We ran PBE on ordered Mg₀.₅Zn₀.₅O (P3m1) (biaxially strained by +3% in the (0001) plane, cell otherwise fixed) and found that its ε_s is 9.0. When GaAlN2 (P4/mmm) (-0.8% biaxial strain in the (001) plane) is calculated with PBEsol, the ε_s is 30.0. We ran PBEsol on ordered In₀.₇₅Al₀.₂₅P (R3m) (biaxially strained by +2% in the (0001) plane) (remark: doubtful) and found that its ε_s is 13.8. When ordered CaBr₀.₅I₁.₅ (P3m1) (with the lattice vectors of Pb₂BrI₃) is calculated with PBE+D3(BJ), the ε_s is 6.1. We ran PBEsol on Mg3 Pb1 S2 Se2 (Cmmm) and found that its ε_s is 61.5. We ran PBEsol on Cd1 Se1 (F4̄3m) (with the lattice vectors of CdS) (remark: doubtful) and found that its ε_s is 10.2. As measured, unstrained Cd1 Se1 (P63mc) has a static permittivity of 10.2 (300 K, for longitudinal acoustic mode). When ordered Sc₀.₅In₀.₅N (Pmn2₁) (ε_[001] = +2.4%, uniaxial) is calculated with r2SCAN+D3(BJ), the ε_s is 11.7. We ran PBEsol on B2 Te5 (I4/m) (remark: doubtful) and found that its ε_s is 24.4. We ran PBEsol on WSO6 (P4mm) and found that its ε_s is 69.8. When Ge2 N3 Na1 (Cmc2₁) (uniaxial ε_[010] = -2.25%, ε_⊥ = 0) is calculated with PBE, the ε_s is 9.6. When Te1 Zn1 (F4̄3m) is calculated with PBE (remark: doubtful), the ε_s is 12.1. When it is measured, the static permittivity is 10 (298 K, unclamped). When chalcopyrite MgSiAs2 (I-42d) is calculated with PBEsol (remark: doubtful), the ε_s is 12.5. When Be1 O2 Zn1 (P3m1) (biaxially strained by +1.5% in the (0001) plane) is calculated with PBE, the ε_s is 11.5. We ran r2SCAN on 8H-ZnS and found that its ε_s is 8.5. As measured, ZnS (ZnS type) has a static permittivity of 8.3. When MgH4O2Cl2 (C2/m) (+3.38% shear strain between [001] and [010]) is calculated with PBE, the ε_s is 5.4. When La2O3 (P6/mmm) (started as P321) is calculated with PBE, the ε_s is 22.9. Experiment gives La2O3 (phase not stated) a static permittivity of 30 (gate dielectric material). We ran PBEsol on La1 Lu1 O3 (P3m1) (biaxially strained by +1% in the (0001) plane) and found that its ε_s is 22.0. Measurements on unstrained La1 Lu1 O3 (perovskite, Pnma) find a static permittivity of 22 (single crystal). When stishovite (SiO₂) (uniaxial ε_[110] = -3.6%, ε_⊥ = 0) is calculated with PBEsol, the ε_s is 10.0. In the lab, unstrained SiO2 (amorphous, silica glass) shows a static permittivity of 3.8 (298 K). We ran PBEsol on ordered In₀.₂₅Sc₀.₅Al₀.₂₅N (P4̄m2) (biaxially strained by +0.75% in the (001) plane) and found that its ε_s is 12.1. We ran r2SCAN+D3(BJ) on wurtzite AlP (P63mc) and found that its ε_s is 9.5. Experiment gives AlP (F-43m) a static permittivity of 9.8 (compilation). We ran PBEsol on ordered Mg₀.₂Zn₀.₈O (C2/m) (biaxially strained by -1.5% in the (001) plane) and found that its ε_s is 22.0. We ran PBEsol on zinc-blende MgO and found that its ε_s is 5.9. As measured, MgO (phase not stated) has a static permittivity of 9.65 (298 K, 10 kHz to 1 MHz). We ran PBE on wurtzite ZnO (P63mc) (+1% uniaxial strain along [0001]) (remark: doubtful) and found that its ε_s is 11.2. In experiments on unstrained ZnO (P63mc), the static permittivity is 8.75. When In1 Nb1 O2 S2 (P2₁) is calculated with PBEsol, the ε_s is 22.6.